{"compound": "MnCr2S4", "space_group": "C2/m", "system": "-1.2% uniaxial strain along [010]", "method": "PW91+U", "highest spin moment of any atom [μB]": 4.318, "experiment": "unstrained MnCr2S4 (Fd-3m): ordered moment 4.7 μB (for Mn, at 4.2 K, by neutron diffraction)"}
{"compound": "Cd4Mn2Se3Te3", "space_group": "Pm", "system": "-3.6% biaxial strain in the (001) plane, other dimensions held", "method": "RPBE", "highest spin moment of any atom [μB]": 4.189}
{"compound": "VReS2Te2", "space_group": "P-6m2", "method": "HSEsol", "highest spin moment of any atom [μB]": 1.190}
{"compound": "MgNiCr4O8", "space_group": "F-43m", "system": "biaxially strained by +3.6% in the (111) plane", "method": "LDA", "highest spin moment of any atom [μB]": 2.715}
{"compound": "Cr6RuCoN2", "space_group": "P4/mmm", "method": "PBE", "remark": "doubtful", "highest spin moment of any atom [μB]": 0.925}
{"compound": "Cu2FeGeS4", "space_group": "Fmm2", "system": "+1.5% shear strain between [010] and [001]", "method": "PBE", "highest spin moment of any atom [μB]": 3.091, "total energy per atom referenced to zero strain [meV per atom]": 0.555, "τ [GPa]": 0.628, "experiment": "Cu2FeGeS4 (I-42m): ordered moment 3.5 μB (for Fe, give or take 0.3, at 4.2 K, by neutron diffraction, on a powder)"}
{"compound": "LiVSi2O6 clinopyroxene", "space_group": "C2/c", "method": "PBE+U", "highest spin moment of any atom [μB]": 1.890}
{"compound": "Tl3CrO3", "space_group": "I-43m", "method": "PBE+U", "highest spin moment of any atom [μB]": 2.890}
{"compound": "Li2CrI6O18", "space_group": "P3", "method": "PBE+U", "highest spin moment of any atom [μB]": 2.180}
{"compound": "Gd2RuAg3", "space_group": "P63/mmc", "method": "PBE+U", "highest spin moment of any atom [μB]": 7.000}
{"compound": "EuBi2O4Br", "space_group": "P4/mmm", "method": "PBE", "highest spin moment of any atom [μB]": 6.009}
{"compound": "CrAsO4", "space_group": "Cmcm", "method": "PBEsol", "remark": "not the ground state", "highest spin moment of any atom [μB]": 2.764}